First-principles data

With hybrid DFT (HSE06), we obtain for In3CrNi2O6 (space group C2/m) (remark: doubtful: the reference from which the result counts may be unsound) an InCrO2–InNiO2 mixing energy (R-3m endmembers as reference) of -2.730 meV per atom. Calculations on MoTi2Al (space group Fm-3m) with DFT (r2SCAN) yield a V/N of 15.9 Å³/atom. With PET-OMAD-S (machine-learned potential), we obtain for rock-salt tin monophosphide a Hill-averaged shear modulus G_H of 43.33 GPa, an E_VRH of 109.7 GPa, a stiffness matrix element C11 of 175.2 GPa, a stiffness matrix element C12 of 29.45 GPa, a stiffness matrix element C44 of 30.16 GPa and a Poisson's ratio (Hill) of 0.266. Calculations on Pt (platinum) (space group R-3m) with r2SCAN+D3(BJ) yield a mean density of states in a window of roughly ±0.2 eV centred on E_F of 1.689 states/eV per atom, a mean carrier speed at the Fermi energy of 3.822 10⁵ m/s, an isotropically averaged Drude plasma energy of 7.760 eV, an ω_p (basal plane) of 8.264 eV, a Drude plasma frequency for light polarized along c of 6.640 eV and a directionally averaged resistivity–mean free path product of 4.333 10⁻¹⁶ Ω m². Experiment gives Pt (Fm-3m) a plasma energy of 5.15 eV (Drude fit by eye to infrared optical constants) and a plasma energy of 5.1 eV. Experiment gives Pt (fcc, Fm-3m) a plasma energy of 5.15 eV (optical). With DFT (PBEsol), we obtain for SiC3O8 (space group C2) an enthalpy of formation of -1.42 eV atom⁻¹. Calculations on CsPSSe2 (space group Immm) (under uniaxial strain of -1.6% in the [100] direction) with hybrid DFT (HSE06) yield a V/N of 35.5 Å³/atom. With DFT (LDA), we obtain for ZnIn2Te4 (space group I-4) an enthalpy of formation of -0.32 eV atom⁻¹. Calculations on Pt5Cu (space group Cmmm) with BLYP yield a mean density of states in a window of roughly ±0.2 eV centred on E_F of 1.167 states/eV per atom. Calculations on MgBi2F12 (space group P-1) with r2SCAN+D3(BJ) (remark: doubtful) yield an orientationally averaged effective hole mass (harmonic average) of 4.466 m0. With hybrid DFT (HSE06), we obtain for HfPtZn2 (space group F-43m) (remark: without LO-TO splitting) a highest optical phonon frequency at Γ of 178 1/cm. With HISS, we obtain for Hf2CuPdAl2 (space group C2/m) a computed bandgap of 0.00 eV. With DFT (PBEsol), we obtain for K5CuO2Te (space group P4/mmm) a Hill-averaged shear modulus G_H of 11.32 GPa, an E_VRH of 29.46 GPa, a stiffness matrix element C11 of 45.68 GPa, a stiffness matrix element C12 of 9.17 GPa and a stiffness matrix element C13 of 15.73 GPa. Calculations on RuPdZn2 (space group Fm-3m) with hybrid DFT (HSE06) yield a stiffness matrix element C44 of 105.0 GPa, a Poisson's ratio (Hill) of 0.304, a longitudinal sound velocity v_l (polycrystalline) of 5.215 km/s, a transverse elastic wave velocity in the polycrystal of 2.765 km/s and a θ_D from elastic constants of 384.5 K. Calculations on Sn2Ge2S2TeSe (space group Pm) with hybrid DFT (HSE06) (remark: doubtful: it includes the strain energy of another functional's geometry) yield a SnGeSSe–SnGeSTe mixing energy (Pmn21 endmembers as reference) of 3.615 meV per atom. Calculations on MgZr3N (space group Pm-3m) with DFT (r2SCAN) yield a mean density of states in a window of roughly ±0.2 eV centred on E_F of 0.448 states/eV per atom. Calculations on bcc sulfur hexafluoride (external pressure of 2 GPa) with rVV10 yield a computed bandgap of 5.40 eV. Calculations on LiScSn2O6 (space group R3) with DFT (r2SCAN) yield an enthalpy of formation of -2.38 eV atom⁻¹. With PET-MAD-S 1.6 (machine-learned potential), we obtain for Ca3In2Ga (space group Cmmm) a B_0 of 37 GPa. With DFT (r2SCAN), we obtain for CaZnP (space group C2/m) (under uniaxial strain of +1% in the [010] direction) (remark: without LO-TO splitting) a highest optical phonon frequency at Γ of 287 1/cm. Calculations on Y4S2TeSeH4 (space group C2/m) with PET-OMAD-S (machine-learned potential) yield a Hill-averaged shear modulus G_H of 81.10 GPa, an E_VRH of 185.8 GPa, a Poisson's ratio (Hill) of 0.145, a longitudinal sound velocity v_l (polycrystalline) of 5.978 km/s, a transverse elastic wave velocity in the polycrystal of 3.851 km/s and a θ_D from elastic constants of 500.0 K. With GFN1-xTB (tight binding), we obtain for B2NP (space group Pmc21) (+3.6% biaxial strain in the (001) plane, other dimensions held) a computed E_g (direct) of 2.051 eV. With DFT (PBEsol), we obtain for Cs2TiF4Cl2 (space group C2/m) (external pressure of 1 GPa) a V/N of 21.8 Å³/atom. Calculations on Nb3B4 (space group Immm) (+3% shear strain between [010] and [001]) with DFT (PBEsol) (remark: without LO-TO splitting) yield a highest optical phonon frequency at Γ of 760 1/cm. Calculations on Hf2TiVN (space group P4/mmm) (in the Hf2TiTaN lattice) with MS-PBEl yield a magnetic moment of 0.00 Bohr magnetons per atom. With DFT (LDA), we obtain for chalcopyrite zinc tin arsenide (-1% equibiaxial strain in (001)) a minimum optical phonon frequency ω_min at the Γ point (imaginary modes negative) of 63.25 1/cm. With hybrid DFT (HSE06), we obtain for ScAlSi (space group I4/mmm) (in the ScAlGe lattice) a computed bandgap of 0.00 eV. With DFT (PBEsol), we obtain for Nb2V4N3 (space group C2) a mean density of states in a window of roughly ±0.4 eV centred on E_F of 0.589 states/eV per atom, a Hill-averaged shear modulus G_H of 141.2 GPa, an E_VRH of 362.2 GPa, a maximum zone-centre vibrational frequency of the computational cell of 718.5 1/cm, a Nb2N–V2N mixing energy (P-31m endmembers as reference) of 60.04 meV per atom and a Poisson's ratio (Hill) of 0.283. With hybrid DFT (HSE06), we obtain for Ga3AsSb2 (space group P3m1) (external pressure of 4 GPa) (remark: doubtful) a computed bandgap of 0.21 eV. Calculations on MgMoN2 (space group P63/mmc) (at 3 GPa) with DFT (PBEsol) (remark: without LO-TO splitting) yield a highest optical phonon frequency at Γ of 791 1/cm. Calculations on LiZnAs (lithium zinc arsenide) (space group P4/nmm) with N12 (remark: without LO-TO splitting) yield a highest optical phonon frequency at Γ of 270 1/cm. With DFT (PBEsol), we obtain for MgAg2TiSe4 (space group I-4) (+1.5% [110]/[001] shear strain) a computed E_g (direct) of 1.390 eV. With DFT (PBEsol), we obtain for NaMgAsO4 (space group I-4) (external pressure of 5 GPa) a V/N of 13.8 Å³/atom.